First-principles data

In2Ga3P5 [R3m] | PBEsol | hole mass (harmonic mean over directions) 0.205 m_e
trigonal Mo2W3HfN6 [P-3m1] | PBEsol | density of states within about 0.4 eV of the Fermi level 0.389 states/eV per atom
cubic AlMn4CuSe8 [F-43m] | HSE06 | net magnetic moment 1.1 μB/atom
rocksalt YSe, ε_biax = +1.2% in the (001) plane | MACE-MPA-0 (machine-learned potential) | volume 25 Å³/atom; vs experiment: unstrained YSe (Fm-3m): volume 23.19 Å³/atom (diffraction)
monoclinic Al2Ga3InSb6 [Cm] | PBE | formation energy -0.1 eV/atom
rutile (TiO2), -3% (001) biaxial strain, out-of-plane dimension fixed | GW (G₀W₀@PBE) | calculated smallest direct gap 3.333 eV; vs experiment: unstrained TiO2 (rutile, P42/mnm): smallest direct gap 3.2 eV
monoclinic SnSi3C2Ge2 [Cm] | GFN1-xTB (tight binding) | volume 16 Å³/atom
orthorhombic GeSi3 [Pmc21], +6.75% [001]/[100] shear strain | GFN1-xTB (tight binding) | lowest optical phonon at the zone centre (negative if imaginary) 64.35 cm⁻¹
cubic BeNaAs [F-43m] | PBE | bulk modulus 57 GPa
monoclinic TiGa2O5 [C2/c], +1.6% [010] uniaxial strain, lateral dimensions fixed | GFN1-xTB (tight binding) | energy relative to the unstrained cell 1.954 meV/atom | uniaxial stress, positive in tension 3.858 GPa
tetragonal Ti2ZrBa3O9 [P4mm] | PET-OMat-S (machine-learned potential) | volume 14 Å³/atom
cubic MgK2SiO4 [F-43m] | PBE | density 2.377 g/cm³ | mean distance to the nearest neighbour 2.106 Å | lattice constant a 8.162 Å | mean distance from the Si site to its 4 nearest neighbours 1.636 Å